Simulation summary

With HSEsol, we obtain for tetragonal NiMgO2 [I4_1/amd] (remark: not the ground state) a theoretical band gap of 3.24 eV.

Calculations on orthorhombic CuAu2Mg3 [Cmmm] with PET-OMat-S (machine-learned potential) yield a bulk modulus of 74 GPa.

With MACE-MPA-0 (machine-learned potential), we obtain for Hf3TaC4 [Cmmm] a Voigt–Reuss–Hill shear modulus of 224.5 GPa, a Young's modulus (Voigt–Reuss–Hill average) of 543.5 GPa, a polycrystalline Poisson's ratio ν (Hill average) of 0.210, a polycrystalline longitudinal elastic wave velocity v_l of 6.839 km s⁻¹, a transverse acoustic velocity v_T in polycrystalline form of 4.141 km s⁻¹ and a Debye temperature from elastic constants of 593.2 K.

Calculations on trigonal TiTaSiC3 [P3m1] with LDA (remark: doubtful: it includes the strain energy of another functional's geometry) yield a formation enthalpy of -0.02 eV per atom.

Calculations on tetragonal W3Ta2HfC6 [P4mm] with PBEsol yield a formation enthalpy of -0.31 eV per atom.

Calculations on trigonal Mo2Ti3Ge3C8 [P3m1] with PET-OMAD-S (machine-learned potential) yield a formation enthalpy of 0.31 eV per atom.

With HSE06, we obtain for monoclinic KSeO2F [P2_1/m] a theoretical band gap of 5.19 eV.

With PBEsol, we obtain for trigonal Sn2Au2MgSr [P-3m1] a C33 of 71.63 GPa, a C44 of 13.09 GPa, a polycrystalline Poisson's ratio ν (Hill average) of 0.351, a polycrystalline longitudinal elastic wave velocity v_l of 3.202 km s⁻¹, a transverse acoustic velocity v_T in polycrystalline form of 1.532 km s⁻¹ and a Debye temperature from elastic constants of 179.3 K.

With AM05, we obtain for orthorhombic Bi3Sn2Hf4Sb3 [Fmm2] a formation enthalpy of -0.25 eV per atom.

Calculations on tetragonal Ni2B [I4/mcm] ((001) biaxial strain, ε = +1%) with PBEsol yield a min. optical phonon freq. at Γ (imag. as negative) of 155.4 cm⁻¹.

With r2SCAN, we obtain for AuZn2Al6 [P-62m] (on the lattice of NiZn2Al6) a density of states within about 0.2 eV of the Fermi energy of 0.238 states/eV per atom.

Calculations on monoclinic AuAsO2 [P2_1/m] ((001) biaxial strain, ε = +0.8%) with SevenNet-l3i5 (machine-learned potential) (remark: doubtful: it relaxed to a cell whose proportions differ from the given one's by over 8%) yield a volume per atom of 16.6 Å³/atom.

Calculations on rhombohedral GaGeSb2 [R-3m] with HSE06 yield a min. optical phonon freq. at Γ (imag. as negative) of 84.39 cm⁻¹.

Calculations on monoclinic Sc2S3 [C2/m] with PBEsol (remark: without LO-TO splitting) yield an ω_max(Γ) of 369 cm⁻¹.

Calculations on cubic HfRbCsCl6 [F-43m] with r2SCAN+D3(BJ)-ATM (remark: doubtful) yield a harmonic average of the effective mass of holes over crystal directions of 1.748 mₑ.

With HSE06, we obtain for Be2Hg4TeSe5 [Cm] (-1.5% biaxial strain in the (001) plane) a theoretical band gap of 1.02 eV.

With PBEsol, we obtain for cubic MgTe [F-43m] (under uniaxial strain of +2.4% in the [001] direction, other dimensions fixed) an E_strain of 2.705 meV atom⁻¹ and a stress along the uniaxial loading direction (positive for tension) of 1.079 GPa.

Calculations on Fr2Tl2I3Br [Pm] (-2% uniaxial strain along [001]) with HSE06 yield a lattice parameter a of 9.169 Å, a b of 5.268 Å, a c-axis length of 8.956 Å, a volumetric mass density of 5.354 g/cm3, an avg. NN distance r_NN of 3.577 Å and a minimum distance from Tl to its nearest neighbors of 3.476 Å.

Calculations on tetragonal IrTi2 [I4/mmm] with LDA yield a theoretical band gap of 0.00 eV.

With rSCAN, we obtain for TiZn2Si [P4/mmm] a volume per atom of 14.0 Å³/atom.

Calculations on cubic Ni4PdW [F-43m] with EAM (force field) yield a bulk modulus of 195 GPa.

With GFN1-xTB (tight binding), we obtain for SnSi3Ge4 [P3m1] (remark: without LO-TO splitting) an ω_max(Γ) of 409 cm⁻¹.

With r2SCAN, we obtain for BeZn2CdS4 [P-42m] (on the lattice of BeZn2CdSe4) an avg. NN distance r_NN of 2.367 Å and an average nearest-neighbor distance at the 4-coordinate S site of 2.455 Å.

With r2SCAN+D3(BJ), we obtain for hexagonal ZnCaOS [P6_3mc] ([11-20] axis strained uniaxially by -1.5%) a theoretical band gap of 3.43 eV. When ZnCaOS (P63mc) is measured, the optical gap is 4.5 eV (the peak of the host exciton's band, not its onset, at 10 K, by luminescence excitation spectroscopy, on a powder).

With PBEsol, we obtain for CaGe [Cmcm] (+3% biaxial strain in the (001) plane, other dimensions held) (remark: without LO-TO splitting) an ω_max(Γ) of 208 cm⁻¹.

Calculations on orthorhombic Pb4Se2STe [Cmmm] with optB88-vdW (remark: doubtful) yield an electron band mass of 0.12 mₑ.

With PBEsol+DMFT, we obtain for trigonal V6N [P-31m] (cell parameters taken from Mn6N) a largest lasting magnetic moment of any d shell in the paramagnetic regime of 0.201 μB, a largest instantaneous d-shell moment m_inst of 1.818 μB and a quasiparticle mass enhancement of 1.268.

With HSE06+BSE, we obtain for cubic BTaO4 [F-43m] an E_b^exc of the direct-exciton ground state of 1.861 eV, a photon energy of the first optically allowed exciton resonance of 4.822 eV and a refractive index at λ = 589 nm from the Bethe–Salpeter equation of 1.680.

Calculations on W2Mo [P4/mmm] with PBEsol yield a product of resistivity and electron mean free path along the c direction of 6.924 10⁻¹⁶ Ω m².

Calculations on Ga3GeCN3 [Pm] with PBEsol yield a volume per atom of 11.5 Å³/atom.

Calculations on tetragonal Ga2Ag2Sr [I4/mmm] with HSE12s yield a min. optical phonon freq. at Γ (imag. as negative) of 31.54 cm⁻¹.

With PBEsol, we obtain for orthorhombic In2MoSbO8 [Cmmm] (remark: not the ground state) a Voigt–Reuss–Hill shear modulus of 78.65 GPa, a Young's modulus (Voigt–Reuss–Hill average) of 205.9 GPa, a largest single-site spin moment (m_max) of 0.498 μB, a polycrystalline Poisson's ratio ν (Hill average) of 0.309, a polycrystalline longitudinal elastic wave velocity v_l of 6.607 km s⁻¹ and a transverse acoustic velocity v_T in polycrystalline form of 3.473 km s⁻¹.